Simulation summary

In3GaTe2Se2 in P3m1 by B3LYP (remark: doubtful: the step to a band edge, which was taken from another method's bands, may not hold here) => calculated direct gap E_g,dir 0.954 eV
CdMg3S3Se in P3m1 by PET-MAD-S 1.6+D3(BJ) (machine-learned potential) => ΔH_f -1.4 eV/atom
tetragonal bismuth ferrite, in the unit cell of BiRuO3 by PBEsol => mean nearest-neighbour distance 2.036 Å, average distance from the Fe site to its 6 nearest neighbors 1.993 Å
AgSbNb2O7 in I-4m2, 2.5 GPa by PBEsol => volume 14 Å3/atom
In2GaSb2Bi in Imm2 by PBEsol => a 4.569 Å, b-axis lattice constant 4.592 Å, c-axis lattice parameter 19.25 Å, density 6.181 g/cm3, mean nearest-neighbour distance 2.767 Å
SnSeTe, sheet by HSE06 (remark: doubtful: this k-mesh is coarse for a metal) => vacuum work function 5.5 eV
NbMo3Te8 in P-6m2 by rev-vdW-DF2 => ΔH_f -0.3 eV/atom
In2NP in P4/mmm by PBEsol => volume 17 Å3/atom
Nb in Im-3m, at 8 GPa by GFN1-xTB (tight binding) => volume 18 Å3/atom; vs measured: Nb (Im-3m) at ambient pressure: volume = 17.98 Å³/atom (diffraction)
titanium ditelluride, sheet, biaxial in-plane strain ε = +2.4% by r²SCAN => vacuum work function 5.0 eV
TaVMoO8 in Cm, uniaxial strain ε = +1% along [001] by r2SCAN+rVV10 => harmonic average of the effective mass of holes over crystal directions 2.329 m₀
Pt6GeSi2 in P31m by PBEsol => calculated band gap 0.0 eV
PdNiGeSi in Pmn2_1 by rev-vdW-DF2 => calculated band gap 0.0 eV
BaSrHfTiO6 in Pmm2 by PBE => conduction-band effective mass 0.70 m₀
HCdOBr in P63mc by PBE => frequency of the lowest Γ-point optical mode (negative values denote imaginary frequencies) 17.19 cm-1, relative permittivity ε_r (electronic contribution, averaged over directions) 3.990, long-wavelength index of refraction (isotropic average) 1.998
Fe2IrPd in P4/mmm, -1.6% isotropic strain within the (001) plane by revPBE => maximum local spin moment 2.876 μB
Li3Co2NiO6 in C2/m, -1.6% isotropic strain within the (001) plane by PBEsol => spin polarization near the Fermi level 39.73 %, maximum local spin moment 0.810 μB, E_strain 3.917 meV atom⁻¹, average in-plane stress (σ_xx + σ_yy)/2 (tensile > 0) -4.640 GPa
ordered Ga0.5Al1.5O3 in R-3, +2% isotropic strain within the (0001) plane by HSE06@PBE => calculated band gap 6.1 eV; vs measured: Ga0.5Al1.5O3 (alloy, R-3c): band gap = 7.88 eV (film, XPS energy-loss onset)
wurtzite gallium arsenide by PET-OMAD-S+D3(BJ) (machine-learned potential) => volume 22 Å3/atom; vs measured: GaAs (F-43m): volume = 22.59 Å³/atom (diffraction)
Tl2LaLuS4 in C2/m by PBE (remark: doubtful) => conduction-band effective mass 0.72 m₀
FePt3Ni2 in P2/m by PBE (remark: doubtful: it includes the strain energy of another functional's geometry) => ΔH_f -0.1 eV/atom
titanium orthosilicate in P-6m2, uniaxial strain ε = -0.5% along [11-20] by B3LYP => calculated band gap 5.7 eV
tungsten trisulfide in P6/mmm by rSCAN => calculated band gap 0.0 eV
lithium hexafluoromanganate(IV) in P4_2/mnm, -2.4% isotropic strain within the (001) plane by r2SCAN+rVV10 (remark: doubtful) => conduction-band effective mass 3.23 m₀
Pb2ZrSnO6 in Pmm2 by r²SCAN => harmonic average of the effective mass of holes over crystal directions 0.671 m₀
defect chalcopyrite manganese thiogallate, ferromagnetic (110) planes stacked antiferromagnetically by PBE => net magnetic moment μ 0.0 Bohr magnetons per atom
TaZrTi2Si8 in Amm2 by PBEsol => ΔH_f -0.6 eV/atom
ZrTiGe2Si2 in F222, -1.5% isotropic strain within the (001) plane by PBE => volume 16 Å3/atom
39R-silicon carbide in R3m, uniaxial strain ε = +0.75% along [0001] by PBEsol => average Poisson strain -0.069 %
Sc3RuC4 in Immm, (001)-plane biaxial strain: -3%, cell clamped out of plane by PBEsol => N(E) within ~0.2 eV of E_F 0.333 states/eV per atom, average in-plane stress (σ_xx + σ_yy)/2 (tensile > 0) -16.99 GPa
Sn2Ge2SeTe3 in Cm, under uniaxial strain of +1.6% in the [001] direction, other dimensions fixed by AM05 => calculated direct gap E_g,dir 0.484 eV
shandite Ni3Sn2S2, +0.5% isotropic strain within the (10-10) plane by PET-OMat-S (machine-learned potential) => E_strain 0.337 meV atom⁻¹, average in-plane stress (σ_xx + σ_yy)/2 (tensile > 0) 0.631 GPa